SrCa3S2Cl4 (Pm)
functional: rVV10
mean atomic volume: 27 Å3/atom

tetragonal Ta2MoCo (No. 123)
functional: MACE-MPA-0 (machine-learned potential)
mean atomic volume: 16 Å3/atom

Hg4Zn2Se3S3 (Cm)
functional: Stillinger-Weber (force field)
mean atomic volume: 25 Å3/atom

InSb2Se (P-1)
functional: r2SCAN
mean atomic volume: 35 Å3/atom

tetragonal PdPb2 (No. 140)
functional: PBEsol
mean atomic volume: 23 Å3/atom
measured: volume 22.95 Å³/atom (diffraction)

tetragonal Ca2HFCl2 (No. 115)
functional: rVV10
mean atomic volume: 17 Å3/atom

tetragonal CrFe5Pd2 (No. 139)
functional: PET-OMat-S (machine-learned potential)
mean atomic volume: 13 Å3/atom

tetragonal BaGaAlTe4 (No. 125)
functional: PBEsol
mean atomic volume: 34 Å3/atom

CoIn5 (I4/mcm)
functional: PBEsol
mean atomic volume: 21 Å3/atom

hexagonal Hf3Pt2NiAl3 (No. 189)
functional: BLYP
mean atomic volume: 18 Å3/atom

Hf5TiSi6 (C2)
functional: r2SCAN
mean atomic volume: 17 Å3/atom

Nb3Mo3PbSi (R3)
functional: r2SCAN
mean atomic volume: 17 Å3/atom

hexagonal Ta2Mn3Ni (No. 194)
functional: MACE-MPA-0 (machine-learned potential)
mean atomic volume: 13 Å3/atom

tetragonal MgLaCu2Al (No. 119)
functional: PET-OMat-S (machine-learned potential)
mean atomic volume: 20 Å3/atom

cubic Be3Mn4Si3O12Se (No. 218)
functional: PBEsol
remark: not the ground state
mean atomic volume: 12 Å3/atom

tetragonal SrBa2NSb (No. 123)
functional: PBEsol
mean atomic volume: 31 Å3/atom

triclinic Ag3Hg2In3Te2Se6 (No. 1)
functional: PET-MAD-S 1.6 (machine-learned potential)
mean atomic volume: 30 Å3/atom

tetragonal TaNb5Co4Cu2 (No. 139)
functional: PBEsol
mean atomic volume: 14 Å3/atom

tetragonal AlGaTeSe4 (No. 82)
functional: sX-LDA
mean atomic volume: 25 Å3/atom

monoclinic Sn2GeSi4C3 (No. 8)
functional: PBEsol
mean atomic volume: 15 Å3/atom

orthorhombic HfCoSi (No. 62)
functional: PBEsol
mean atomic volume: 14 Å3/atom

Al2SnI4Br2 (P1)
functional: r²SCAN+D3(BJ)
mean atomic volume: 38 Å3/atom

YMn2PN (Cmcm)
functional: PET-OMat-S (machine-learned potential)
mean atomic volume: 13 Å3/atom

Zr2ZnN (R-3m)
functional: r2SCAN
mean atomic volume: 16 Å3/atom

tetragonal K4AgCl5 (No. 79)
functional: r2SCAN
mean atomic volume: 29 Å3/atom

Zn6TeSe5 (C2)
functional: Stillinger-Weber (force field)
mean atomic volume: 23 Å3/atom

orthorhombic BaCoSi2 (No. 59)
functional: SevenNet-0 (machine-learned potential)
mean atomic volume: 20 Å3/atom

HfIrCoZn (F-43m)
functional: PBEsol
mean atomic volume: 14 Å3/atom

BiSb2Te4 (R-3m)
functional: rVV10
mean atomic volume: 35 Å3/atom

hexagonal ZrPtSi (No. 186)
functional: PET-MAD-S 1.6 (machine-learned potential)
mean atomic volume: 17 Å3/atom
measured: ZrPtSi (Pnma): volume 16.17 Å³/atom (295 K, diffraction)

Zn2GeO4 (I-42d)
functional: rigid-ion Morse (force field)
mean atomic volume: 12 Å3/atom
measured: Zn2GeO4 (R-3): volume 13.41 Å³/atom (diffraction)

monoclinic WAlO4 (No. 12)
functional: PET-OMat-S (machine-learned potential)
remark: doubtful
mean atomic volume: 11 Å3/atom
measured: volume 9.78 Å³/atom (diffraction)